Calculated properties

LDA run on YNiSiN (space group P4/nmm) finished: atomic volume = 13 A^3/atom
PBEsol run on In2AlAsSb2 (space group I-4m2) finished: atomic volume = 31 A^3/atom
r2SCAN+D3(BJ) run on BiRhCl6 (space group #5) finished: atomic volume = 27 A^3/atom
HSE06 run on Ta2O5 (space group Pmmn), at 5 GPa finished: atomic volume = 13 A^3/atom; vs measured: Ta2O5 (Pmmm) at ambient pressure: volume 12.73 Å³/atom (diffraction)
rVV10 run on 1T-TiSe2 (space group P-3m1), +1.2% uniaxial strain along [1-100] finished: atomic volume = 23 A^3/atom; vs measured: unstrained TiSe2 (P-3m1): volume 21.60 Å³/atom (diffraction)
LDA run on Mo2Ru3Ni (space group #187) finished: atomic volume = 13 A^3/atom
PET-OMat-S (machine-learned potential) run on La4P3Sb (space group #65) finished: atomic volume = 29 A^3/atom
HSE06 run on Mg3RhGa2 (space group #71), uniaxially strained by +2% along [100] (remark: doubtful: it relaxed to a cell whose proportions differ from the given one's by over 8%) finished: atomic volume = 18 A^3/atom
PET-OMAD-S (machine-learned potential) run on SrCa2Sb2 (space group P-3m1) finished: atomic volume = 35 A^3/atom
HISS run on Ta4NbMoC3 (space group #156) finished: atomic volume = 13 A^3/atom
HSE06 run on CsYZnSe3 (space group #63) finished: atomic volume = 31 A^3/atom; vs measured: volume 29.82 Å³/atom (153 K, diffraction)
r2SCAN+SOC run on PdAl3 (space group #11) finished: atomic volume = 15 A^3/atom
PBEsol run on Al2TeS (space group #160) finished: atomic volume = 21 A^3/atom
r2SCAN run on MgLaAg2 (space group #166) finished: atomic volume = 24 A^3/atom
PET-OMAD-S (machine-learned potential) run on MnNb (space group #221) finished: atomic volume = 14 A^3/atom
r2SCAN run on Ag2GeSTe2 (space group #36) finished: atomic volume = 28 A^3/atom
MACE-MPA-0 (machine-learned potential) run on La4SnPb3O4 (space group #107) finished: atomic volume = 24 A^3/atom
PBEsol run on Cd2SnGeP4 (space group #82), +2.4% biaxial strain parallel to (100) finished: atomic volume = 24 A^3/atom
HSE06 run on InGa3As3N (space group #6), uniaxially strained by +3.6% along [001] finished: atomic volume = 21 A^3/atom
SevenNet-0 (machine-learned potential) run on CoPt2NiSi2 (space group R3m), -0.75% biaxial strain in the (0001) plane (remark: doubtful: it relaxed to a cell whose proportions differ from the given one's by over 8%) finished: atomic volume = 14 A^3/atom
HSE06 run on Sr4CdHgAs4 (space group #8) finished: atomic volume = 29 A^3/atom
HSE06 run on Hf2BC (space group #38) finished: atomic volume = 12 A^3/atom
SCAN run on Ga2SbSe (space group #123) finished: atomic volume = 22 A^3/atom
r2SCAN+D3(BJ) run on HfZrSnSe6 (space group #149), -1% biaxial strain parallel to (0001) finished: atomic volume = 26 A^3/atom
r2SCANh run on Sn3Be3Se4Te2 (space group P3m1) finished: atomic volume = 29 A^3/atom
PBEsol run on CoAs2O6 (space group P-31m) (remark: not the ground state) finished: atomic volume = 10 A^3/atom
PBEsol run on MgCdZn2O4 (space group #119), +2% biaxial strain parallel to (001) finished: atomic volume = 11 A^3/atom
MS-B86bl run on Hf3SnS8 (space group #3) finished: atomic volume = 22 A^3/atom
r2SCAN run on Ge3C (space group #44) finished: atomic volume = 17 A^3/atom
MS-B86bl run on Mg3ZnO4 (space group #65) finished: atomic volume = 10 A^3/atom
EAM (force field) run on AuAgCu2 (space group #123) finished: atomic volume = 15 A^3/atom
EAM (force field) run on Cu3Al (space group I4/mmm) finished: atomic volume = 12 A^3/atom